Simulation summary

## TlClO2 [Cmcm]
DFT (r2SCAN) results
V/N: 19.4 A^3/atom

## Sr4Au3 [I-43d]
DFT (r2SCAN) results
V/N: 31.8 A^3/atom

## MgInPO4 [Pna21]
DFT (r2SCAN) results
V/N: 15.7 A^3/atom

## LuScSb [P4/nmm]
r²SCAN+rVV10 results
V/N: 24.2 A^3/atom

## MgAg2 [Cmcm]
DFT (r2SCAN) results
V/N: 17.6 A^3/atom

## Zr7TiO16 [P1]
DFT (r2SCAN) results
V/N: 11.3 A^3/atom

## rhombohedral potassium hexafluoroarsenate
DFT (r2SCAN) results
V/N: 15.4 A^3/atom
observed: volume 14.17 Å³/atom (291 K, diffraction)

## BaSrCu2 [R3m]
r²SCAN+rVV10 results
V/N: 32.6 A^3/atom

## BaRhSi3 [I4mm]
DFT (r2SCAN) results
V/N: 19.4 A^3/atom

## Ba2OI2 [P42/m]
DFT (r2SCAN) results
V/N: 37.1 A^3/atom

## ordered BaBr0.5Cl1.5 [Pn-3m]
r²SCAN+rVV10 results
V/N: 33.6 A^3/atom

## RbKPt [P4/nmm]
r²SCAN+rVV10 results
V/N: 33.6 A^3/atom

## Na2PtO2 [Immm]
r²SCAN+rVV10 results
V/N: 13.3 A^3/atom
observed: volume 13.71 Å³/atom (diffraction)

## Bi(CO3)F [Amm2]
hybrid DFT (HSE06) results
V/N: 14.0 A^3/atom

## Cs2Se3 [Imm2]
r²SCAN+rVV10 results
V/N: 36.9 A^3/atom
observed: Cs2Se3 (Cmc21): volume 37.86 Å³/atom (diffraction)

## Li2BiSbO6 [C2]
DFT (r2SCAN) results
V/N: 12.2 A^3/atom

## rocksalt lanthanum arsenide [Fm-3m]
DFT (r2SCAN) results
V/N: 29.9 A^3/atom
observed: volume 29.09 Å³/atom (diffraction)

## MoNiP2 [P63/mmc]
DFT (r2SCAN) results
V/N: 13.7 A^3/atom

## Rb3Ag3Sn14Sb6 [Pm-3]
r²SCAN+rVV10 results
V/N: 34.3 A^3/atom

## NaTbSi2O6 [P-1]
DFT (r2SCAN) results
V/N: 14.1 A^3/atom

## Cs2Mg3W4O16 [I-42d]
DFT (r2SCAN) results
V/N: 19.1 A^3/atom

## LiSc2O3 [P-3m1]
DFT-PBEsol results
V/N: 10.3 A^3/atom

## KCu2As [P4/nmm]
DFT (r2SCAN) results
V/N: 23.4 A^3/atom

## Mg2PdPt [I4/mmm]
DFT-PBEsol results
V/N: 15.4 A^3/atom

## NaSrSb [Pnma]
r²SCAN+rVV10 results
V/N: 31.6 A^3/atom

## indium monosulfide [I4/mmm]
DFT (r2SCAN) results
V/N: 22.3 A^3/atom
observed: InS (Pnnm): volume 23.29 Å³/atom (diffraction)

## Na3TmHg2Pb2 [P4/mmm]
DFT (r2SCAN) results
V/N: 26.2 A^3/atom

## ReGaSi [P4/nmm]
DFT (r2SCAN) results
V/N: 14.6 A^3/atom

## NaTe2O6 [P1]
DFT (r2SCAN) results
V/N: 14.2 A^3/atom

## Li6MgBr6Cl2 [Cm]
DFT (r2SCAN) results
V/N: 25.9 A^3/atom

## BiAsO4 [Cmcm]
vdW-DF-cx results
V/N: 14.5 A^3/atom
observed: BiAsO4 (P21/c): volume 13.35 Å³/atom (diffraction)

## LiMn2CuAs2 [P42/nmc]
DFT (r2SCAN) results
V/N: 17.0 A^3/atom